DFT (r2SCAN) gives spinel CdIn2O4 (Fd-3m) a formation energy of -1.69 eV per atom. DFT (r2SCAN) gives antifluorite dipotassium monosulfide a formation energy of -1.26 eV per atom. Experiment gives it a formation enthalpy of -91 kcal/mol (298 K). DFT (PBE) gives LuAg2 (I4/mmm) a formation energy of -0.33 eV per atom. PET-OMat, harmonic, on a structure that the potential relaxed and DFT didn't gives cubic diamond (carbon) (remark: the same as without the splitting, since it has no polar mode) a highest zone-centre mode frequency (LO/TO splitting included) of 1245 cm⁻¹. Experiment gives it a zone-centre LO phonon of 1333 cm⁻¹ (diamond, 300 K). HSEsol predicts that tetragonal iron hemiboride (I4/mcm) has a cell volume per atom of 9.2 Å3/atom. When it is measured, the volume is 9.24 Å³/atom (diffraction). rVV10 predicts that Mg2Cu (Fddd) has a lattice parameter a of 5.268 Å, a unit-cell parameter b of 9.037 Å and a cell length c of 18.338 Å. In experiments on it, a = 5.284, b = 9.07, c = 18.25 Å (diffraction, on the paper's own axes). MS2 gives CsTmZnTe3 (Cmcm) a cell volume per atom of 35.6 Å3/atom. When it is measured, the volume is 34.86 Å³/atom (153 K, diffraction). LAK predicts that hcp holmium has a shear modulus of a randomly oriented polycrystal of 31.3 GPa, an isotropic Young's modulus of 76.4 GPa, a ν_iso of 0.221, a single-crystal elastic constant C11 of 89.8 GPa, a single-crystal elastic constant C12 of 33.2 GPa and a single-crystal elastic constant C13 of 17.3 GPa. Experiment gives Ho (P63/mmc) a shear modulus of 26.4 GPa (hcp, 300 K), a Young's modulus of 65 GPa (polycrystal, 298 K), a Poisson's ratio of 0.231 (hcp, 300 K), a C11 of 76.5 GPa (hexagonal, single crystal, 298 K), a C12 of 26 GPa (α, hcp, single crystal, 300 K, adiabatic) and a C13 of 20.72 GPa (α, hcp, single crystal, 300 K, adiabatic). r2SCAN0 gives orthorhombic arsenic anhydride a cell volume per atom of 11.9 Å3/atom. Measurements on it find a volume of 12.07 Å³/atom (diffraction). revTPSS gives mullite-type Bi2Ga4O9 a B_0 of 91 GPa. Experiment gives it a bulk modulus of 102 GPa (synchrotron powder XRD in diamond anvil cell). BEEF-vdW gives In2BP3O12 (P63/m) a formation energy of -2.09 eV per atom. vdW-DF3-opt2 predicts that ZrSnS3 (Pnma) has a lattice parameter a of 9.211 Å, a unit-cell parameter b of 3.723 Å and a cell length c of 13.735 Å. Experimentally, it has a = 9.188, b = 3.717, c = 13.839 Å (295 K, diffraction, on the paper's own axes). revPBE gives BaLa2In2S7 (Pbam) a cell volume per atom of 25.8 Å3/atom. BEEF-vdW gives lanthanum oxytelluride (I4/mmm) a cell volume per atom of 22.9 Å3/atom. Experiment gives it a volume of 22.26 Å³/atom (diffraction). HSE06+D3 predicts that Ba(IO3)2·H2O (C2/c) has a cell volume per atom of 14.5 Å3/atom. Measurements on it find a volume of 14.91 Å³/atom (diffraction). DFT (r2SCAN) predicts that Ca3Al2Si3O12 (Ia-3d) has a B_0 of 171 GPa. When Ca3Al2Si3O12 (Ia-3d) is measured, the bulk modulus is 169.1 GPa (grossular). r2SCAN+D4 gives K3Ta2AsS11 (Cc) a lattice parameter a of 14.357 Å, a unit-cell parameter b of 12.500 Å, a cell length c of 9.530 Å and a beta of 100.14 degrees. PBE+D3 gives orpiment (arsenious sulfide) a longitudinal sound velocity of 3.46 km s⁻¹, a transverse sound velocity of 2.12 km s⁻¹ and a Debye temperature θ_D of 233 K. Measurements on As2S3 (amorphous) find a longitudinal speed of sound of 2.6 km/s (298 K), a transverse speed of sound of 1.49 km/s (290 K) and a Debye temperature of 165 K (low-temperature limit). HSEsol predicts that zinc-blende GaSb (F-43m) has a formation energy of -0.23 eV per atom. As measured, it has a formation enthalpy of -41.8 kJ/mol (298 K). SCAN predicts that KY(TeO3)2 (Pnma) has a lattice parameter a of 13.529 Å, a unit-cell parameter b of 6.006 Å and a cell length c of 8.545 Å. In experiments on it, a = 13.563, b = 5.991, c = 8.56 Å (298 K, diffraction, on the paper's own axes). r2SCAN+D3 gives W5B21 (P63/m) a lattice parameter a of 8.941 Å and a cell length c of 6.323 Å. LAK gives terbium manganite (Pnma) a formation energy of -3.05 eV per atom. DFT (PBEsol) predicts that vuorelainenite (MnV2O4) has a formation energy of -2.05 eV per atom. AM05 predicts that cubic Laves phase ScCo2 has a formation energy of -0.35 eV per atom. As measured, it has a formation enthalpy of -97.5 kJ/mol, or -0.337 eV per atom (give or take 0.022, by direct synthesis calorimetry). hybrid DFT (HSE06) gives cotunnite-type plumbous bromide (Pnma) a formation energy of -1.00 eV per atom. Experimentally, PbBr2 (Pnma) has a formation enthalpy of -278.7 kJ/mol (standard enthalpy quoted from a thermochemical table). DD-RSH-CAM with spin-orbit coupling predicts that RbBiGeS4 (P21/c) (geometry: r2SCAN-rVV10) has a theoretical lowest direct bandgap of 2.86 eV. PBEsol, at 300 K with vibrations, on the crystal relaxed again in that gives magnesium monoxide a cell volume per atom of 9.5 Å3/atom. In the lab, it shows a volume of 9.34 Å³/atom (diffraction). rev-vdW-DF2 gives ytterbium(II) telluride (Fm-3m) a shear modulus of a randomly oriented polycrystal of 29.9 GPa, an isotropic Young's modulus of 71.9 GPa, a ν_iso of 0.201, a single-crystal elastic constant C11 of 113 GPa, a single-crystal elastic constant C12 of 3.6 GPa and a single-crystal elastic constant C13 of 3.6 GPa. PBE0 predicts that rocksalt strontium monosulfide (remark: without LO-TO splitting) has a maximum zone-center phonon frequency (no LO-TO splitting) of 181 cm⁻¹. Experiment gives it a zone-centre TO phonon of 185 cm⁻¹. DFT (PBE) predicts that praseodymium scandium oxide (Pnma) has a formation energy of -3.45 eV per atom. DFT (PBE) gives mcconnellite (copper(I) chromite) a spin magnetic moment of Cr of 2.33 μB. Experiment gives it an ordered moment of 2.8 μB (for Cr, give or take 0.2, the largest moment of an elliptical helix, at 5 K, by neutron diffraction, on a single crystal). PBE0 gives La2Ti2O7 (P21) an electronic part of the relative permittivity (ε_el) of 4.69.